r²SCAN+U gives Cu2CoB2O6 (space group P2_1/c, monoclinic) a V/N of 10.0 A^3/atom. Measurements on it find a volume of 9.90 Å³/atom (diffraction).
r²SCAN predicts that ThFeCo4(10-11) surface (space group P-6m2, hexagonal) has an E_surf of 1.99 J/m^2.
r²SCAN predicts that BaGa2GeS6(010) surface (space group P1, triclinic) has an E_surf of 0.46 J/m^2.
r²SCAN gives Cu3VSe3S (space group R3m, rhombohedral) a theoretical band gap of 1.00 eV.
r²SCAN+rVV10 gives Cu2SnTe3 (space group Cc, monoclinic) a B_0 of 54 GPa.
r²SCAN predicts that NiRh3Cd2(12-32) surface (space group R-3m, rhombohedral) (spin-restricted) has an E_surf of 1.68 J/m^2.
HSE06+D3 predicts that SbOBr (space group P4/nmm, tetragonal) has a theoretical direct band gap of 2.83 eV, a theoretical E_g (with SOC) of 2.17 eV, a volumetric mass density of 6.35 g/cm³ and a signed distance to the hull of all other phases (positive above) of 22 meV per atom.
the study of a defect (r²SCAN, against HSE06's band edges) gives N in an interstitial position in AgCu2SbSe4 (space group I-42m, tetragonal) a defect formation energy (DFE) with E_F at the center of the band gap, under defect-favoring growth conditions of 3.73 eV and a formation energy of the interstitial with the Fermi level at midgap, referenced to the pure element of 2.70 eV.
r²SCAN, against HSE06's band edges predicts that B on N's site in Hf2(CN2)N2 (space group P-3m1) has a defect emission peak energy of 1.13 eV and a classical barrier for nonradiative carrier capture of 0.43 eV.
r²SCAN predicts that Fe3Al2Ge(11-20) surface (space group P-3m1, trigonal) has a workfunction of 4.46 eV.
r²SCAN gives Ta4N5 (space group I4/m, tetragonal) a rigidity modulus of 183 GPa and an elastic modulus of 460 GPa.
r²SCAN predicts that Ba2HfO4 (space group I4/mmm) has an elongation of the equilibrium crystal shape of 1, a flatness of the Wulff construction of 1.6, an area fraction of the dominant facet family in the Wulff shape of 44 %, an average surface energy of the equilibrium crystal shape of 0.854 J/m^2, an energy of formation of a 5 nm nanocrystal of -3.298 eV atom⁻¹ and a Wadell sphericity of the Wulff polyhedron of 0.86.